Calculated properties

formula  symmetry  case  theory  remark  electron effective mass m* [mₑ]  experimental value
Hf1 Mo2 S8  P-3m1  -  r2SCAN+D3(BJ)  -  0.74  -
K1 S2 Y1  P6_3/mmc  -  HSE06 hybrid DFT  -  0.58  -
Br1 C1 N1  R3m  -  r2SCAN+D3(BJ)  doubtful  1.18  -
Bi2 O2 S1  Pnnm  -  PBEsol+D3  -  0.18  -
C2H18CdN2O12S2  P-1  pressurized to 1 GPa  rVV10  doubtful: the cell isn't fully relaxed  0.81  -
CIN  P4/nmm  on the lattice of CBrN  r2SCAN+D3(BJ)  -  1.28  -
Ba2PbTiO6  Fm-3m  +3% biaxial strain in the (001) plane  GLLB-SC  -  0.42  -
Cd1 Hg1 S4 Zn2  I-4  cell parameters taken from CdZn2HgSe4  DFT (PBEsol)  -  0.08  -
wurtzite ZnTe  P6_3mc  uniaxial strain ε = -2% along [11-20]  HSE06 hybrid DFT  -  0.12  unstrained ZnTe (F-43m): electron mass 0.13 m_e
Al1 As7 B6  R3  -  DFT (PBEsol)  -  0.32  -
SiZr3SnO10  R3m  -  DFT (PBEsol)  -  1.12  -
Au1 Cl1 S2  C222_1  uniaxial strain ε = +0.5% along [100]  r2SCAN+D3(BJ)  doubtful  0.83  -
Ag2 Be1 Se4 Sn1  I-4  -  r2SCAN meta-GGA  -  0.12  -
CH3Cl3Sn  Pnma  +3.6% [001]/[010] shear strain  HSE06+D3(BJ)  -  0.70  -
chalcopyrite ZnGeP2  I-42d  -  vdW-DF2  -  0.04  -
Na2 Pb1 Se4 Si1  I-42m  -  MVS  -  0.50  -